DFT results

[PBEsol] lithium gallate (LiGaO₂) in P4₁2₁2, (001) facet, 8.0 Å thick layer: E_vac − E_VBM = 6.38 eV
[PBE+D3(BJ)] ordered GaTe₀.₅Se₀.₅ in P6₃mc, two-dimensional (2D) nanosheet, layer count 3 (remark: doubtful): E_vac − E_VBM = 4.50 eV
[LDA] 3R-zirconium dichloride, two-dimensional (2D) nanosheet, layer count 5 (remark: doubtful): E_vac − E_VBM = 4.09 eV
[rev-vdW-DF2] alpha-tin monoselenide in Pnma, two-dimensional (2D) nanosheet, layer count 4: E_vac − E_VBM = 4.56 eV [experiment: SnSe (orthorhombic (GeS-type, Pnma)): ionisation energy 4.92 eV ((100) face, XPS secondary cut-off)]
[r2SCAN+rVV10] Pb₄TeSSe₂ (100) in I4/mmm, 15.4 Å thick layer: E_vac − E_VBM = 4.34 eV
[PBEsol] In₂Al₂S₅O (100) in C2, 18.1 Å thick layer: E_vac − E_VBM = 5.70 eV
[HSE06@PBE] ordered Si₀.₅Ge₀.₅ (001) in C2/c, hydrogen-terminated film, 8.3 Å thick: E_vac − E_VBM = 5.31 eV
[r2SCAN] BaSnS₂ (010) in P2₁/c, 12.5 Å thick layer: E_vac − E_VBM = 4.03 eV
[PW91] Ge₂SiN₄ (010) in P2₁/m, 7.6 Å thick layer: E_vac − E_VBM = 5.96 eV
[r2SCAN+rVV10] WSeTe, neutral Se-on-Te antisite in a sheet, under +1.2% of biaxial strain in its plane, 36-atom cell (remark: doubtful): E_vac − E_VBM = 5.55 eV
[HSE06] Bi₃Sb₃Se₃Te₂S₄, two-dimensional (2D) nanosheet (remark: doubtful): E_vac − E_VBM = 5.90 eV
[LDA] diamond-cubic Ge in Fd-3m, (001) surface, 5.8 Å film, hydrogen-capped: E_vac − E_VBM = 5.16 eV
[PBEsol] FeCl3, sheet (remark: not the ground state): E_vac − E_VBM = 7.17 eV
[PBE] GeSiC (11-20) in P3m1, 10.0 Å thick layer: E_vac − E_VBM = 4.61 eV
[PBE] ordered In₀.₅Ga₀.₅As (010) in Cm, 4.1 Å thick layer: E_vac − E_VBM = 5.08 eV
[PBEsol] hafnia (HfO₂), (100)-oriented slab, ~8 Å thick, outermost O replaced by Se: E_vac − E_VBM = 5.68 eV
[r2SCAN] boron arsenide (BAs) in P6₃/mmc, two-dimensional (2D) nanosheet, layer count 3: E_vac − E_VBM = 5.18 eV
[HSE06@PBE] zinc-blende AlAs in F-43m, (110) surface, 18.2 Å film: E_vac − E_VBM = 5.73 eV [experiment: AlAs (F-43m): ionisation energy 6 eV]
[PBE] sodium niobate (NaNbO₃) in R3c, (11-20) facet, 5.5 Å thick layer: E_vac − E_VBM = 5.79 eV
[PBE+D3(BJ)] antimony triselenide (Sb₂Se₃) in Pnma, two-dimensional (2D) nanosheet, layer count 2: E_vac − E_VBM = 4.96 eV [experiment: Sb2Se3 (orthorhombic, Pbnm setting, Pnma): ionisation energy 5.13 eV ((100) face, XPS valence band edge and secondary electron cut-off)]
[PBE+D3(BJ)] Al4P3As in Cm, (010) surface, 7.8 Å film: E_vac − E_VBM = 5.48 eV
[LDA] ordered Sn₀.₅Ge₀.₅ (11-20) in R-3m, hydrogen-terminated film, 8.5 Å thick: E_vac − E_VBM = 4.59 eV
[LDA] SnO2 in P3221, (0001) surface, 10.6 Å film: E_vac − E_VBM = 7.61 eV [experiment: SnO2 (rutile, P42/mnm): ionisation energy 8.5 eV]
[LDA] K₄BePAs (11-20) in R3m, 5.7 Å thick layer: E_vac − E_VBM = 1.70 eV